Simulation summary

[PBE+D3(BJ)] In4Se3S (R3m), -2.4% biaxial strain in the (0001) plane: lattice constant a = 3.927 Å, c = 49.87 Å, density = 5.449 g/cc, mean nearest-neighbour distance = 2.613 Å, min. S–1NN distance = 2.546 Å, first-shell S bond distance (max.) = 2.546 Å
[optB88-vdW] CaF2-type CoSi2: lowest zone-centre optic mode frequency (negative when imaginary) = 310.7 cm-1
[DFT-r2SCAN] Fe4Co5Ni (P4/mmm), +3% uniaxial strain along [100], other dimensions held: net magnetic moment μ = 2.14 Bohr magnetons per atom
[MACE-MPA-0 (machine-learned potential)] monoclinic Ge2Si3O10 (C2, #5): bulk modulus B = 16 GPa
[DFT (LDA)] Pb2TiHfO6 (Pmm2) (remark: doubtful): hole eff. mass (directional harmonic avg.) = 0.487 m_e
[DFT-PBEsol] monoclinic Mg2SnGeN4 (Pc, #7): hole eff. mass (directional harmonic avg.) = 0.500 m_e
[PW91] monoclinic intermetallic RhCo4Ni (Cm, #8): computed electronic band gap = 0.00 eV
[GFN1-xTB (tight binding)] tetragonal Ag4FCl3 (P4/mmm, #123): electron effective mass m* = 0.90 m_e
[PET-OMat-S (machine-learned potential)] hexagonal yttrium zinc silicide YZnSi (P-62m, #189): formation energy = -0.56 eV atom⁻¹
[GFN1-xTB (tight binding)] orthorhombic GaAl3PSbAs2 (Amm2, #38), +1.2% (001) biaxial strain: average volume per atom = 23.1 Å^3/atom
[DFT-PBEsol] trigonal indium gallium aluminum nitride In2GaAlN4 (P3m1, #156), uniaxially strained by -2.4% along [0001]: electron effective mass m* = 0.10 m_e
[PBE+U] hexagonal intermetallic Eu2IrAl3 (P63/mmc, #194): lattice constant a = 5.771 Å, c = 8.803 Å
[MACE-MPA-0 (machine-learned potential)] rhombohedral Al2AsSb (R3m, #160), ε = -4.5% along [0001], all other strain components zero (remark: without LO-TO splitting): highest phonon wavenumber at q = 0 (without LO–TO splitting) = 357 cm-1
[DFT-PBEsol] cubic lanthanum boride LaB6 (Pm-3m, #221), under 8 GPa pressure: DOS near EF (about ±0.2 eV) = 0.120 states/eV per atom
[DFT-HSE06] monoclinic Re4S4SeTe3 (Pm, #6): computed electronic band gap = 0.00 eV
[GW (G₀W₀@PBE)] Na3Cl2Br (P-6m2): computed lowest direct band-gap energy E_dir = 6.487 eV
[DFT-PBEsol] monoclinic potassium chromium oxide KCr3O8 (C2/m, #12), uniaxially strained by +1% along [001]: highest spin magnetic moment among all atomic sites = 2.398 Bohr magnetons, strain energy Es = 0.078 meV/atom, uniaxial normal stress (compression negative) = 0.371 GPa
[PET-MAD-S 1.6 (machine-learned potential)] tetragonal indium gallium telluride In3GaTe4 (I-42m, #121): average volume per atom = 32.0 Å^3/atom
[HSE06@PBE] zincblende AlP, lattice parameters set to GaP values: computed electronic band gap = 2.28 eV [expt.: unstrained AlP (F-43m): band gap 2.45 eV (300 K, indirect absorption edge)]
[DFT-PBE] orthorhombic hafnium titanium oxide HfTiO4 (P21212, #18): formation energy = -3.29 eV atom⁻¹ [expt.: HfTiO4 (orthorhombic alpha-PbO2 type, disordered, Pbcn): formation enthalpy -2034 kJ/mol (powder, 298 K, oxide-melt solution calorimetry with tabulated oxide enthalpies)]
[DFT-PBEsol] HgZn7Te8 (Pm), +3% biaxial strain in the (010) plane: hole eff. mass (directional harmonic avg.) = 0.135 m_e, strain energy Es = 14.06 meV/atom, direction-averaged in-plane stress σip (positive for tension) = 2.618 GPa
[PET-OMAD-S+D3(BJ) (machine-learned potential)] PbGeP2 (P3m1): average volume per atom = 25.2 Å^3/atom
[MACE-MPA-0 (machine-learned potential)] tetragonal intermetallic CoNiCu (I4mm, #107): lowest zone-centre optic mode frequency (negative when imaginary) = 148.0 cm-1
[DFT-r2SCAN] α-Zr, +3% (10-10) biaxial strain (remark: doubtful): average vF = 3.196 10⁵ m/s, strain energy Es = 22.36 meV/atom